Fe₄CoNi₁₅ intermetallic in P4/mmm was studied in hybrid DFT (HSE06), where its average DOS within approximately ±0.4 eV of the Fermi level equals 0.254 states/eV per atom, its electron spin polarization in an energy window around E_F equals -22.52 % and its maximum spin magnetic moment on a single atom equals 3.509 μ_B.
Zn₆Hg₂S₇Se in P3m1 was studied in Stillinger-Weber (force field), where its volume per atom equals 21.4 Å3/atom.
Within DFT (PBEsol), MgHg6Se5Te2 in R3m is found to have a volume per atom of 30.3 Å3/atom.
tantalum niobium oxide (Ta₃NbO₁₀) in Cm (-0.8% equibiaxial strain in (001)) was studied in DFT (r2SCAN) (remark: doubtful), where its direction-averaged hole mass m_h (harmonic mean) equals 2.088 m0.
In experiments on AlNi3 (Pm-3m), the saturation moment per atom is 0.0563 μB (magnetization measurement). L12 AlNi₃ was studied in DFT (r2SCAN), where its magnetic moment equals 0.22 μB/atom.
Within DFT (r2SCAN), Nb₅Mn₄Ni intermetallic in P4/mmm is found to have an average DOS within approximately ±0.2 eV of the Fermi level of 0.631 states/eV per atom.
lanthanum bismuth telluride (La₂BiTe) in Cmme (+0.75% equibiaxial strain in (001)) was studied in DFT (r2SCAN), where its a-axis lattice constant equals 9.381 Å, its cell parameter along the b axis equals 13.26 Å, its cell parameter along the c axis equals 9.244 Å, its ρ equals 7.095 g/cc, its average nearest-neighbor distance equals 3.288 Å and its shortest Te–neighbor distance in the first coordination shell equals 3.286 Å.
BaCa₃Pd₆Cu₂ intermetallic in R3m was studied in hybrid DFT (HSE06), where its volume per atom equals 19.4 Å3/atom.
V₂NbCo₃ intermetallic in P4/mmm was studied in SevenNet-0 (machine-learned potential) (remark: doubtful: it relaxed to a cell whose proportions differ from the given one's by over 8%), where its E_f equals -0.08 eV atom⁻¹.
CSi₄ in Imm2 (+4.5% equibiaxial strain in (001)) was studied in MEAM (force field), where its volume per atom equals 17.0 Å3/atom.
Pb3Hg2Zn3S8 in P3m1 was studied in DFT (PBEsol), where its volume per atom equals 25.5 Å3/atom.
Within DFT (PBEsol), lithium lead phosphide (Li₄PbP₂) in R-3m is found to have an average DOS within approximately ±0.2 eV of the Fermi level of 0.312 states/eV per atom.
Within DFT (PBEsol), TiCrIrZn intermetallic in F-43m (uudd state) is found to have a magnetic moment of 0.00 μB/atom.
Within hybrid DFT (HSE06), Cu₂AuAl intermetallic in P4/mmm is found to have a calculated E_gap of 0.00 eV.
manganese molybdenum nitride (Mn₂MoN) in R3m was studied in PET-OMat-S (machine-learned potential), where its arithmetic mean of the Voigt and Reuss shear moduli equals 87.44 GPa, its Young's modulus (Voigt–Reuss–Hill average) equals 231.3 GPa, its total-energy difference E − E_P-6m2 equals 32.25 meV/atom, its Poisson's ratio ν_H in the Hill approximation equals 0.323, its longitudinal wave velocity of the polycrystalline aggregate equals 6.257 km s⁻¹ and its S-wave velocity of the polycrystalline material equals 3.203 km s⁻¹.
Within DD-RSH-CAM, AlGaPAs in Pmm2 (+2.25% biaxial strain parallel to (100), zero out-of-plane strain) is found to have a calculated E_gap of 1.81 eV.
Within DFT (LDA), Rb3TaTe4 in I-43m (remark: doubtful: it includes the strain energy of another functional's geometry) is found to have an E_f of -0.70 eV atom⁻¹.
Within revM06, yttrium tin telluride (Y₂SnTe₄) in Cm (under 1 GPa) is found to have a calculated E_gap of 2.32 eV.
Within HISS, Ta₅W₄Co intermetallic in P4/mmm is found to have a volume per atom of 16.2 Å3/atom.
As measured, C34H20F4O2 (P-1) at ambient pressure has a volume of 10.09 Å³/atom (93 K, diffraction). C₃₄H₂₀F₄O₂ in P-1 (under 6 GPa) was studied in r2SCAN+D3(BJ), where its volume per atom equals 7.9 Å3/atom.
As measured, Ti2Cu3 (P4/nmm) has a formation enthalpy of -46.8 kJ/mol (calorimetry). Ti₂Cu₃ intermetallic in Cmcm was studied in DFT (r2SCAN), where its E_f equals -0.11 eV atom⁻¹.
Within hybrid DFT (HSE06), magnesium lutetium bismuth oxide (Mg₂LuBiO₆) in R3 is found to have a calculated minimum vertical band gap of 3.575 eV.
Within DFT (PBEsol), TiNiAgAl intermetallic in F-43m (remark: without LO-TO splitting) is found to have a highest Γ-point phonon frequency of 336 1/cm.
Within rev-vdW-DF2, Sc2SSe2 in R3m (remark: without LO-TO splitting) is found to have a highest Γ-point phonon frequency of 325 1/cm.
Within DD-RSH-CAM, Al₄P₃As in R3m is found to have a calculated minimum vertical band gap of 3.301 eV.
Within DFT (r2SCAN), Y₃Ca₃As₂PS₃ in Cm is found to have a calculated E_gap of 0.76 eV.
SnCa₂Ba₄GeTe₈ in C2/m ([001], [010] shear strain component = +4.5%) was studied in DFT (r2SCAN), where its E_strain equals 9.036 meV/atom and its tangential stress equals 1.725 GPa.
Within HSE12, MnP-type MoAs in Pnma is found to have a calculated E_gap of 0.00 eV.
When AlGa2N3 (alloy, P63mc) is measured, the band gap is 4.09 eV (film, photoluminescence peak). Within HSE06@PBE, aluminum gallium nitride (AlGa₂N₃) in Cmc2₁ (-1.5% uniaxial deformation along [001]) is found to have a calculated E_gap of 4.03 eV.
TaNbN2 in P-3m1 (+1.5% biaxial strain in the (11-20) plane) was studied in PET-OMat-S (machine-learned potential), where its volume per atom equals 11.2 Å3/atom.
In experiments on unstrained ZnGa2Se4 (defective stannite, I-42m), the band gap is 2.44 eV (single crystal, 0 K, temperature-dependent optical absorption). ZnGa2Se4 in Fd-3m (-4.5% uniaxial strain along [110]) was studied in r2SCAN0, where its calculated E_gap equals 1.95 eV.
AlIn₅P₄As₂ in P3m1 was studied in DFT (r2SCAN), where its calculated E_gap equals 0.75 eV.